When PbSn4Se5 (I4/mmm, tetragonal) is calculated with SevenNet-l3i5 (machine-learned potential) (remark: without LO-TO splitting), the highest zone-center phonon is 133 cm-1. When Fe6GaSn (P-6m2, hexagonal) (spins alternating (0001) planes) is calculated with PBE, the magnetic moment is 0.05 μB/atom. When a 2D slab of NaNbCl6 (-3% biaxial strain in its plane) is calculated with PBEsol (remark: doubtful), the energy relative to the unstrained cell is 2.190 meV/atom. Experiment gives GaSb (F-43m) a formation enthalpy of -41.9 kJ/mol. We ran PBE+D3 on wurtzite GaSb (P63mc) and found that its formation energy is -0.16 eV/atom. When CuSn3O4 (Fmm2, orthorhombic) is calculated with r²SCAN+rVV10, the magnetic moment is 0.00 μB/atom. When famatinite Cu3SbS4 (I-42m) is calculated with r²SCAN (remark: doubtful), the density of states within about 0.2 eV of the Fermi level is 0.134 states/eV per atom. Experiment gives unstrained ZnO (P63mc) a volume of 11.80 Å³/atom (diffraction). We ran PBEsol+D3 on rock-salt ZnO (Fm-3m, cubic) (+1% uniaxial strain along [110]) and found that its volume is 9.4 Å³/atom. When TiNbRu2 (P4/mmm, tetragonal) is calculated with PBEsol, the lowest optical phonon at the zone centre (negative if imaginary) is 143.5 cm⁻¹. When Tl2Sn2H5Br (P4/mmm, tetragonal) (at 1 GPa) is calculated with r²SCAN+rVV10, the volume is 19.1 Å³/atom. We ran r²SCAN on YGa2BN4 (P3m1) and found that its formation energy is -0.55 eV/atom. When HfZr2NbO8 (Pmm2) is calculated with CHGNet 0.3.0 (machine-learned potential) (remark: without LO-TO splitting), the highest zone-center phonon is 577 cm-1. As measured, SnSe (Pnma) has a Poisson's ratio of 0.37 (ultrasonic pulse echo). As measured, SnSe (α, Pnma) has a shear modulus of 16 GPa and a Young's modulus of 39 GPa. When rock-salt SnSe is calculated with PBE, the shear modulus (Hill average) is 31.08 GPa, the Young's modulus (Hill average) is 76.97 GPa, the elastic constant C11 is 124.6 GPa, the elastic constant C12 is 11.25 GPa, the elastic constant C44 is 20.29 GPa and the Poisson's ratio (Hill average) is 0.238. We ran PBE on Zr3Si5C8 (P3m1) (-1% uniaxial strain along [0001]) and found that its volume is 12.6 Å³/atom. We ran PBE on SnPbSi4Ge6 (Pm, monoclinic) (-1.5% biaxial strain in the (010) plane) and found that its density of states within about 0.4 eV of the Fermi level is 0.055 states/eV per atom, its energy relative to the unstrained cell is 4.827 meV/atom and its mean in-plane stress, positive in tension is -2.078 GPa. When LaMnCo (Imma, orthorhombic) is calculated with PBE, the density of states within about 0.2 eV of the Fermi level is 0.876 states/eV per atom, the spin polarisation near the Fermi level is -9.02 % and the largest spin moment on one atom is 2.825 μB. Experimentally, HfNi2 (Fd-3m) has a volume of 13.72 Å³/atom (diffraction). When cubic Laves phase HfNi2 is calculated with PBEsol, the volume is 13.3 Å³/atom. When Pb3SnTi2O9 (P4/mmm, tetragonal) is calculated with PBEsol, the electron effective mass is 0.68 m_e. When Cu2GeO2 (C2/c) is calculated with r²SCAN, the calculated band gap is 1.17 eV. We ran MACE-MPA-0 (machine-learned potential) on ordered Mg0.2Zn0.8O (R3m, rhombohedral) and found that its bulk modulus is 127 GPa. Measurements on unstrained SiO2 (P6222) find a volume of 13.23 Å³/atom (diffraction). We ran PET-OMAD-S (machine-learned potential) on high quartz (SiO2) (-2% uniaxial strain along [11-20]) and found that its volume is 13.8 Å³/atom. When YInN2 (C2/m, monoclinic) (-2% uniaxial strain along [100]) is calculated with PBEsol, the energy relative to the unstrained cell is 4.761 meV/atom and the uniaxial stress, positive in tension is -5.553 GPa. We ran LDA on a 2D slab of Bi3SbTe6 (+3.2% biaxial strain in its plane) and found that its energy relative to the unstrained cell is 15.54 meV/atom and its mean in-plane stress, positive in tension is 2.260 N/m. We ran HSE06@PBE on ordered Hf0.75Zr0.25O2 (Amm2, orthorhombic) and found that its calculated band gap is 6.38 eV. We ran SCAN on AuCu3-type ScIn3 (Pm-3m) (+2% biaxial strain in the (001) plane) and found that its calculated band gap is 0.00 eV.